Computed values

## tetragonal BaMg₅As₄ in I4̄m2
HSEsol results
atomic volume: 24 Å^3/atom

## trigonal LaI₂ in P3̄m1
r2SCAN+rVV10 results
atomic volume: 40 Å^3/atom
experiment: LaI2 (I4/mmm): volume 35.81 Å³/atom (diffraction)

## beta-Bi₂O₃
r2SCAN+rVV10 results
atomic volume: 17 Å^3/atom
experiment: volume 16.88 Å³/atom (diffraction)

## orthorhombic NbCoAl in Cmcm
r2SCAN meta-GGA results
atomic volume: 14 Å^3/atom

## orthorhombic Co₃H in Immm
r2SCAN meta-GGA results
atomic volume: 9 Å^3/atom

## rhombohedral Hf₃GeO₇ in R3m
DFT (PBE) results
atomic volume: 12 Å^3/atom

## TlBiCu2O4 in Imm2
r2SCAN+rVV10 results
atomic volume: 14 Å^3/atom

## monoclinic La₈(CN₂)₁₁I₂ in C2/m
r2SCAN+rVV10 results
atomic volume: 16 Å^3/atom

## hexagonal Pr₂Ni₁₇ in P6₃/mmc
r2SCAN meta-GGA results
atomic volume: 13 Å^3/atom

## monoclinic CsSbBr₆ in C2/c
r2SCAN meta-GGA results
atomic volume: 36 Å^3/atom

## HAsO3 in Cm
r2SCAN meta-GGA results
atomic volume: 10 Å^3/atom

## tetragonal LiBaBi in P4/nmm
r2SCAN meta-GGA results
atomic volume: 33 Å^3/atom

## cubic Sc₃Cu₃Sb₄ in I4̄3d
r2SCAN meta-GGA results
atomic volume: 20 Å^3/atom

## tetragonal LaCdSb₂ in P4/nmm
r2SCAN meta-GGA results
atomic volume: 28 Å^3/atom

## monoclinic PbSn₂Br₂F₄ in C2/m
vdW-DF-cx results
atomic volume: 21 Å^3/atom

## hexagonal TlCrSe₂ in P6₃/mmc
r2SCAN meta-GGA results
atomic volume: 24 Å^3/atom

## triclinic Ta₃O₄ in P1̄
r2SCAN meta-GGA results
atomic volume: 13 Å^3/atom

## orthorhombic V₂Cl₅F in Fdd2
r2SCAN meta-GGA results
atomic volume: 23 Å^3/atom

## orthorhombic MnNiIr in Imm2
DFT (PBE) results
atomic volume: 12 Å^3/atom

## hexagonal LiPt₂Cu in P6₃/mmc
r2SCAN meta-GGA results
atomic volume: 14 Å^3/atom

## rhombohedral BaAlBO₄ in R3
DFT (PBEsol) results
atomic volume: 13 Å^3/atom

## β-NaFeO2-type LiGaSe₂
r2SCAN meta-GGA results
atomic volume: 23 Å^3/atom
experiment: volume 22.98 Å³/atom (diffraction)

## tetragonal PdPtI₄ in P4₂/m
optB86b-vdW results
atomic volume: 34 Å^3/atom

## Cs2AcBr5 in Cmcm
DFT (PBE) results
atomic volume: 45 Å^3/atom